We ran HSE06 on Pb3MnBr6Cl2 in C2/m and found that its maximum absolute local magnetic moment on Mn (atomic-sphere integration) is 4.57 μB.

We ran HSE06 on AgGa3(BO3)4 in R32 and found that its maximum absolute local magnetic moment on Ag (atomic-sphere integration) is 0.59 μB and its maximum absolute local magnetic moment on O (atomic-sphere integration) is 0.16 μB.

We ran HSE06 on TlCeIn2Br6 in R3 and found that its maximum absolute local magnetic moment on Ce (atomic-sphere integration) is 0.99 μB.

We ran HSE06 on VO2 in C2/c and found that its maximum absolute local magnetic moment on V (atomic-sphere integration) is 0.78 μB.

When CaNiF4 in C2/c is calculated with HSE06, the maximum absolute local magnetic moment on Ni (atomic-sphere integration) is 1.73 μB.

When Mg3Ni3MnO8 in R-3m is calculated with HSE06, the maximum absolute local magnetic moment on Mn (atomic-sphere integration) is 2.68 μB, the maximum absolute local magnetic moment on Ni (atomic-sphere integration) is 1.71 μB and the maximum absolute local magnetic moment on O (atomic-sphere integration) is 0.12 μB.

When SrNiF4 in Cmc2_1 is calculated with HSE06, the maximum absolute local magnetic moment on Ni (atomic-sphere integration) is 1.74 μB.

We ran HSE06 on Ca2NiPtO6 in C2/m and found that its maximum absolute local magnetic moment on Ni (atomic-sphere integration) is 1.58 μB, its maximum absolute local magnetic moment on Pt (atomic-sphere integration) is 0.55 μB and its maximum absolute local magnetic moment on O (atomic-sphere integration) is 0.15 μB.

We ran HSE06 on MoH2Br6 in P-1 and found that its maximum absolute local magnetic moment on Mo (atomic-sphere integration) is 2.08 μB and its maximum absolute local magnetic moment on Br (atomic-sphere integration) is 0.27 μB.

When Ce2ONTe in I-4m2 is calculated with HSE06, the maximum absolute local magnetic moment on Ce (atomic-sphere integration) is 0.55 μB.

As measured, Li2CuO2 (Immm) has an ordered moment of 0.11 μB (for O, at 2 K, by neutron diffraction, on a single crystal). As measured, Li2CuO2 (orthorhombic Immm) has an ordered moment of 0.963 μB (single crystal, for Cu, 2 K, single-crystal neutron diffraction). When Li2CuO2 in C2/m is calculated with HSE06, the maximum absolute local magnetic moment on Cu (atomic-sphere integration) is 0.70 μB and the maximum absolute local magnetic moment on O (atomic-sphere integration) is 0.15 μB.

We ran HSE06 on Cs3CaV2O8 in C2/m and found that its maximum absolute local magnetic moment on O (atomic-sphere integration) is 0.25 μB.

Experimentally, LuMnO3 (Pnma) has an ordered moment of 3.37 μB (for Mn, 8 K, neutron powder diffraction). When LuMnO3 in Pnma is calculated with HSE06, the maximum absolute local magnetic moment on Mn (atomic-sphere integration) is 3.32 μB.

We ran HSE06 on NiV(BO3)2 in P-1 and found that its maximum absolute local magnetic moment on Ni (atomic-sphere integration) is 1.73 μB and its maximum absolute local magnetic moment on V (atomic-sphere integration) is 0.82 μB.

We ran HSE06 on Fe2RuBr8 in C2/m and found that its maximum absolute local magnetic moment on Fe (atomic-sphere integration) is 3.85 μB, its maximum absolute local magnetic moment on Ru (atomic-sphere integration) is 0.29 μB and its maximum absolute local magnetic moment on Br (atomic-sphere integration) is 0.16 μB.

We ran HSE06 on C16H22CuN4O10 in P-1 and found that its maximum absolute local magnetic moment on Cu (atomic-sphere integration) is 0.77 μB.

When CdIrTeO6 in P-31c is calculated with HSE06, the maximum absolute local magnetic moment on Ir (atomic-sphere integration) is 0.49 μB and the maximum absolute local magnetic moment on O (atomic-sphere integration) is 0.12 μB.

We ran HSE06 on Rb2LaF6 in P-62m and found that its maximum absolute local magnetic moment on F (atomic-sphere integration) is 0.23 μB.

When In2ZrF11 in Ibam is calculated with HSE06, the maximum absolute local magnetic moment on F (atomic-sphere integration) is 0.65 μB.

When Sr2MgPtO6 in R-3 is calculated with HSE06, the maximum absolute local magnetic moment on Pt (atomic-sphere integration) is 0.66 μB and the maximum absolute local magnetic moment on O (atomic-sphere integration) is 0.17 μB.

We ran HSE06 on Tl2AgCuF8 in P-1 and found that its maximum absolute local magnetic moment on Cu (atomic-sphere integration) is 0.80 μB.

We ran HSE06 on ZnNi2F6 in P42/mnm and found that its maximum absolute local magnetic moment on Ni (atomic-sphere integration) is 1.76 μB.

We ran HSE06 on CeNb2VO8 in Cmmm and found that its maximum absolute local magnetic moment on V (atomic-sphere integration) is 1.50 μB and its maximum absolute local magnetic moment on Ce (atomic-sphere integration) is 0.92 μB.

When Mn2MoO6 in P4_2/mnm is calculated with HSE06, the maximum absolute local magnetic moment on Mn (atomic-sphere integration) is 3.26 μB and the maximum absolute local magnetic moment on Mo (atomic-sphere integration) is 0.42 μB.

We ran HSE06 on K2HgZn3F12 in C2/m and found that its maximum absolute local magnetic moment on Hg (atomic-sphere integration) is 0.32 μB, its maximum absolute local magnetic moment on F (atomic-sphere integration) is 0.18 μB and its maximum absolute local magnetic moment on Zn (atomic-sphere integration) is 0.14 μB.

We ran HSE06 on Ag4OF3 in C2/m and found that its maximum absolute local magnetic moment on Ag (atomic-sphere integration) is 0.46 μB and its maximum absolute local magnetic moment on O (atomic-sphere integration) is 0.43 μB.

We ran HSE06 on RbIn2TiI6 in P1 and found that its maximum absolute local magnetic moment on Ti (atomic-sphere integration) is 0.94 μB.

When C12H14Cl4CuF2N2 in P2_1/c is calculated with HSE06, the maximum absolute local magnetic moment on Cu (atomic-sphere integration) is 0.66 μB.

When NaLiTi2O4 in P1 is calculated with HSE06, the maximum absolute local magnetic moment on Ti (atomic-sphere integration) is 0.67 μB.

When Na2Fe3Cl8 in R-3 is calculated with HSE06, the maximum absolute local magnetic moment on Fe (atomic-sphere integration) is 3.62 μB.

When Ac2U2O7 in Fd-3m is calculated with HSE06, the maximum absolute local magnetic moment on U (atomic-sphere integration) is 1.66 μB.

When K2CeSnSe4 in P2/m is calculated with HSE06 (remark: HSE06 closes the semilocal gap, though in our runs on magnetic salts it nearly always widened so narrow a gap, so its electrons may have settled in another state), the maximum absolute local magnetic moment on Ce (atomic-sphere integration) is 0.99 μB.